Computed values

copper indium diselenide (CuInSe2) in Ima2, Ima2 order by PET-OMat-S (machine-learned potential) → bulk modulus 52 GPa; vs lab value: CuInSe2 (I-42d): bulk modulus 72 GPa (X-ray diffraction in a diamond anvil cell)